First-principles data

monoclinic HfLa$_{2}$O$_{5}$ (C2/c), start: r²SCAN
functional: G0W0 from r²SCAN
smallest direct energy gap from single-shot GW with r²SCAN orbitals and eigenvalues: 5.97 eV
r2SCAN-based G0W0 direct–fundamental gap difference: 0.24 eV

orthorhombic Fe$_{2}$CaO$_{3}$ (Pmmn)
functional: r²SCAN+U
bulk modulus K: 81 GPa

orthorhombic TaGd$_{2}$O$_{5}$ (Pnma)
functional: DFT (r2SCAN)
D$_{calc}$: 8.45 g/cc
ΔE vs. competing phases: 122 meV atom⁻¹
cohesive energy: 7.18 eV per atom

monoclinic BiCr$_{3}$Zr$_{2}$ (P2$_{1}$/m)
functional: DFT (r2SCAN)
average volume per atom: 19.1 Å^3/atom

orthorhombic TiMn$_{2}$O$_{4}$ (Imma)
functional: r²SCAN+U
shear modulus μ: 54 GPa
elastic modulus: 146 GPa

orthorhombic AlSrO$_{2}$F (Pnma)
functional: DFT (r2SCAN)
E$_{f}$: -3.55 eV per atom

Mn2Ru2RhSn (P-3m1)
functional: DFT (r2SCAN)
bulk modulus K: 194 GPa

cubic Mn$_{3}$SrO$_{4}$ (P$\bar{4}$3m)
functional: r²SCAN+U
D$_{calc}$: 4.40 g/cc
ΔE vs. competing phases: 111 meV atom⁻¹

trigonal Ni$_{2}$CoTiSb$_{4}$ (P3m1)
functional: r²SCAN+rVV10
average volume per atom: 18.4 Å^3/atom

CoCu2GeAs3 (P-1)
functional: r²SCAN+rVV10
D$_{calc}$: 7.32 g/cc
ΔE vs. competing phases: 93 meV atom⁻¹
cohesive energy: 3.87 eV per atom
electronic DOS g(E$_{F}$): 0.19 per eV per atom

triclinic MnSr$_{2}$OS$_{3}$ (P1)
functional: DFT (r2SCAN)
average volume per atom: 22.9 Å^3/atom

Cs2Ba3Bi4 (P21/c), (031) surface
functional: r²SCAN+rVV10
surface formation energy: 0.52 J m-2

Hf3W2Tc4Zn (P4/mmm)
functional: DFT (r2SCAN)
D$_{calc}$: 13.77 g/cc
ΔE vs. competing phases: 47 meV atom⁻¹
cohesive energy: 6.49 eV per atom
electronic DOS g(E$_{F}$): 0.30 per eV per atom

trigonal CuSe (P$\bar{3}$m1)
functional: DFT (r2SCAN)
E$_{f}$: -0.20 eV per atom
experiment: CuSe (P63/mmc): formation enthalpy -0.205 eV per atom (at 298 K, by calorimetry)

GdAsO3 (P63/mmc)
functional: DFT (r2SCAN)
magnetic moment per atom: 0.00 Bohr magnetons per atom

trigonal GaZnMn$_{6}$Nb$_{6}$Si$_{4}$ (P3)
functional: DFT (r2SCAN)
bulk modulus K: 155 GPa

monoclinic TcCCl$_{7}$ (C2/m)
functional: r²SCAN+rVV10
average volume per atom: 23.5 Å^3/atom

tetragonal Cu$_{2}$BaTe$_{2}$ (I4/mmm)
functional: r²SCAN+rVV10
magnetic moment per atom: 0.00 Bohr magnetons per atom

rhombohedral Fe$_{5}$Nb$_{2}$Zr (R3m), (11$\bar{2}$0) facet
functional: DFT (r2SCAN)
surface formation energy: 2.55 J m-2

orthorhombic Ca$_{5}$CAs$_{2}$ (P2$_{1}$2$_{1}$2$_{1}$)
functional: DFT (r2SCAN)
average volume per atom: 26.1 Å^3/atom

monoclinic PdCuAgO$_{2}$ (P2)
functional: DFT (r2SCAN)
average volume per atom: 12.7 Å^3/atom

trigonal Bi$_{2}$O$_{3}$ (P$\bar{3}$m1)
functional: hybrid DFT (HSE06)
calculated lowest direct bandgap: 2.43 eV
experiment: Bi2O3 (β, tetragonal, P-421c): band gap 2.58 eV

monoclinic SnScBiO$_{5}$ (C2/c)
functional: r²SCAN+rVV10
average volume per atom: 13.1 Å^3/atom

monoclinic PmP$_{2}$O$_{6}$Br (P2$_{1}$)
functional: r²SCAN+rVV10
E$_{f}$: -2.63 eV per atom

orthorhombic Sn$_{2}$Co$_{2}$Ge (Pmma)
functional: DFT (r2SCAN)
E$_{f}$: 0.05 eV per atom

rhombohedral CdK$_{4}$P$_{2}$ (R$\bar{3}$m)
functional: DFT (r2SCAN)
magnetic moment per atom: 0.00 Bohr magnetons per atom

cubic BiAuSr$_{2}$ (Fm$\bar{3}$m)
functional: r²SCAN+rVV10
E$_{f}$: -0.97 eV per atom

monoclinic AlPO$_{4}$ (C2)
functional: hybrid DFT (HSE06)
calculated E$_{gap}$: 7.49 eV
experiment: AlPO4 (phase not stated): optical gap 8.1 eV

orthorhombic Pd$_{2}$Fe (Pnma)
functional: DFT (r2SCAN)
bulk modulus K: 182 GPa

tetragonal CoBTe$_{3}$ (P4/nmm)
functional: r²SCAN+rVV10
magnetic moment per atom: 0.00 Bohr magnetons per atom

cubic Al$_{16}$Fe$_{7}$Ta$_{7}$ (Fm$\bar{3}$m)
functional: the learned potential PET-OMATPES, at its own relaxed structure and not DFT's
V$_{0}$ (MLIP-relaxed structure): 14.41 Å^3/atom
formation energy from a machine learning potential at its own optimized geometries: -0.189 eV per atom
ML-potential decomposition energy (negative if stable, all structures relaxed with the same potential): 143 meV atom⁻¹

monoclinic SnPdCa$_{2}$O$_{6}$ (P2$_{1}$/m)
functional: DFT (r2SCAN)
average volume per atom: 11.8 Å^3/atom